We ran PBEsol on Zr4Rh2N in Fd-3m and found that its formation energy is -1.06 eV/atom.
We ran r2SCAN on RhAgTe4 in No. 14 and found that its volume is 25.5 Å³/atom.
We ran HSE06 on CoLaN3 in No. 12 and found that its computed band gap is 1.36 eV.
When the (101) facet of Ir3Y2Si5 in No. 72 is calculated with the study of adsorption in HSE06 (starting from r2SCAN's structures), the adsorption energy of CO by HSE06 is -1.816 eV.
We ran r2SCAN on FeEr2Si2 in No. 12 and found that its shear modulus is 72 GPa and its Young's modulus is 174 GPa.
We ran GW (G0W0@r2SCAN) on CaFe2O4-type strontium yttrate (start: r²SCAN) and found that its computed band gap is 6.07 eV. Measurements on it find a band gap of 6.1 eV (vacuum-ultraviolet reflectance).
When beta-BiFeO3 in Pnma is calculated with HSE06, the volume is 11.9 Å³/atom. Experiment gives BiFeO3 (R3c) a volume of 12.40 Å³/atom (10 K, diffraction).
We ran r2SCAN+rVV10 on the (001) facet of Sn3KAs3 in No. 62 and found that its surface energy is 0.34 J/m2.
We ran r2SCAN+rVV10 on Th5Ge3 in No. 193 and found that its density is 10.42 g/cm³, its energy above competing phases is 64 meV/atom, its cohesive energy is 6.15 eV/atom and its states at Fermi level is 0.55 per eV per atom.
We ran RPBE on the (110) surface of Mn2FeSi in F-43m (remark: on (110), next to Fe and Mn) and found that its energy of NH3's fragments side by side in RPBE is -0.48 eV.
When the (311) facet of AgCu4Zr in No. 216 is calculated with r2SCAN+rVV10, the surface energy is 2.12 J/m2.
When the (100) facet of scandium tellurate in No. 136 is calculated with r2SCAN, the surface energy is 1.34 J/m2.
When Ce6TaO12 in R-3 is calculated with r2SCAN (remark: the magnetic order is undecided), the magnetic moment is 0.26 μB/atom.
We ran r2SCAN on the (100) facet of Rh4SrAs12 in No. 204 and found that its surface energy is 0.67 J/m2.
We ran r2SCAN+rVV10 on the (21-30) surface of Sc2O2S in P63/mmc and found that its surface energy is 1.35 J/m2.
We ran r2SCAN on WZr15O32 in No. 121 and found that its formation energy is -3.59 eV/atom.
We ran r2SCAN on the N_i defect in FeScB4 in No. 55 and found that its volume that one added N atom takes up is 12.2 Å³ and its change of the cell's net moment with one N atom added is 0.17 μB.
We ran HSE06 on Cu2ZnSiS4 in Pmn21 and found that its complexity factor of the holes in HSE06 is 1.3, its hole mass in HSE06, in the lightest direction is 0.52 mₑ, its hole mass in HSE06, in the heaviest direction is 2.55 mₑ, its least vertical distance from the holes' band to the next, near its edge, in HSE06 is 0.12 eV, its assured complexity factor of the holes in HSE06 is 1.3 and its assured density-of-states mass of the holes in HSE06 is 1.26 mₑ.
When Ca4HfN4 in P-1 is calculated with r2SCAN+rVV10, the elongation of the equilibrium shape is 1.045, the flatness of the equilibrium shape is 1.13, the share of the equilibrium shape on its main form of face is 18 %, the mean surface energy of the equilibrium shape is 1.32 J/m², the formation energy of a 5 nm particle is -1.220 eV per atom and the sphericity of the equilibrium shape is 0.91.
We ran r2SCAN on the (010) surface of Zr2HgIn3 in Cmmm and found that its work function is 4.21 eV.
We ran r2SCAN+rVV10 on the (102) facet of GaIn3Sb4 in No. 121 and found that its surface energy is 0.58 J/m2.
We ran HSE06 on Sr2Sc2B4O11 in No. 2 and found that its computed band gap is 6.52 eV.
We ran r2SCAN on MoNb4Se10 in No. 160 (remark: the magnetic order is undecided) and found that its largest atomic moment is 0.56 μB, its magnetisation is 0.12 T, its size of the spin polarisation at Fermi level is 64 % and its lead of parallel spins over the best other order is 0.0 meV per magnetic atom.
We ran r2SCAN+rVV10 on wurtzite-kesterite copper zinc silicon selenide and found that its formation energy is -0.48 eV/atom.